Calculations on AgAlSiS<sub>4</sub> (I-4, No. 82) with DFT (PBE) yield a theoretical least direct gap of 3.09 eV. Calculations on NaBC (P6<sub>3</sub>/mmc, No. 194) with HSE06 hybrid DFT yield a theoretical least direct gap of 1.47 eV. With r2SCAN meta-GGA, we obtain for LiHgVO<sub>4</sub> (Ima2, No. 46) a theoretical least direct gap of 2.50 eV. With r2SCAN meta-GGA, we obtain for BeSiO<sub>3</sub> (P4<sub>1</sub>22, No. 91) a theoretical least direct gap of 5.75 eV. Calculations on Cs<sub>2</sub>Mn<sub>2</sub>CrSe<sub>4</sub> (Ibam, No. 72) with HSE06 hybrid DFT yield a theoretical least direct gap of 2.04 eV and a density of 4.43 g/cm³. With HSE06 hybrid DFT, we obtain for PbBeO<sub>3</sub> (R-3c, No. 167) a theoretical least direct gap of 2.18 eV. With HSE06 hybrid DFT, we obtain for GaAlTe<sub>3</sub> (Cm, No. 8) a theoretical least direct gap of 1.22 eV. With r2SCANh, we obtain for PbF2 (P-62m) a theoretical least direct gap of 4.36 eV, a density of 8.79 g/cm³ and an energy above competing phases of 20 meV/atom. Measurements on PbF2 (cubic, Fm-3m) find a band gap of 5.0 eV. Measurements on PbF2 (phase not stated) find a density of 8.37 g/cm³ (given as specific gravity). Calculations on rock-salt AgBr with HSEsol yield a theoretical least direct gap of 3.76 eV. Measurements on AgBr (phase not stated) find a smallest direct gap of 4.44 eV (4.2 K, exciton peak plus binding energy, optical absorption). With r2SCAN+rVV10, we obtain for ordered VSe<sub>0.5</sub>S<sub>0.5</sub> (P-6m2, No. 187) a theoretical least direct gap of 1.39 eV. With HSE06 hybrid DFT, we obtain for TlGdMg<sub>2</sub>O<sub>5</sub> (Cmcm, No. 63) a theoretical least direct gap of 3.32 eV. Calculations on Tl<sub>2</sub>BiSbO<sub>4</sub> (C2, No. 5) with HSE06 hybrid DFT yield a theoretical least direct gap of 2.80 eV. Calculations on BeTe (F-43m) with HSE06 hybrid DFT yield a theoretical least direct gap of 4.49 eV. In experiments on BeTe (F-43m), the smallest direct gap is 4.1 eV (zinc blende, 300 K, optical reflection). Calculations on ordered K<sub>0.75</sub>Na<sub>0.25</sub>NO<sub>3</sub> (R3, No. 146) with r2SCANh yield a theoretical least direct gap of 3.64 eV, a density of 2.22 g/cm³ and an energy above competing phases of 8 meV/atom. Calculations on double perovskite Cs<sub>2</sub>NaScBr<sub>6</sub> with HSE06 hybrid DFT yield a theoretical least direct gap of 4.56 eV, a density of 3.84 g/cm³ and an energy above competing phases of -5 meV/atom. Calculations on RbInO2 (R-3m) with HSE06 hybrid DFT yield a theoretical least direct gap of 3.89 eV. Calculations on GaTeCl<sub>7</sub> (P3, No. 143) with HSE06 hybrid DFT yield a theoretical least direct gap of 4.23 eV. Calculations on Li2BaF4 (P6322) with r2SCAN meta-GGA yield a theoretical least direct gap of 6.64 eV. With HSE06 hybrid DFT, we obtain for Cs<sub>2</sub>Zn<sub>3</sub>S<sub>4</sub> (Ccce, No. 68) a theoretical least direct gap of 3.88 eV, a density of 4.14 g/cm³ and an energy above competing phases of -29 meV/atom. Experiment gives Cs2Zn3S4 (Cs2Mn3S4 type, Ibam) a density of 4.22 g/cm³ (directly measured density). Calculations on LiNiO<sub>2</sub> (Pmmn, No. 59) with r2SCAN+U yield a theoretical least direct gap of 1.07 eV. Measurements on LiNiO2 (R-3m) find a band gap of 0.4 eV (powder). Calculations on Cu<sub>2</sub>HfSe<sub>3</sub> (C2/m, No. 12) with r2SCANh yield a theoretical least direct gap of 1.44 eV, a density of 7.17 g/cm³ and an energy above competing phases of -18 meV/atom. With r2SCAN+U, we obtain for LiNi<sub>3</sub>NbO<sub>6</sub> (C2, No. 5) a theoretical least direct gap of 3.18 eV. Calculations on Y<sub>3</sub>SbSe<sub>6</sub> (P2<sub>1</sub>/m, No. 11) with HSE06 hybrid DFT yield a theoretical least direct gap of 2.11 eV. Calculations on TlScTe<sub>2</sub> (R-3m, No. 166) with HSE06 hybrid DFT yield a theoretical least direct gap of 1.22 eV, a density of 6.58 g/cm³ and an energy above competing phases of -57 meV/atom.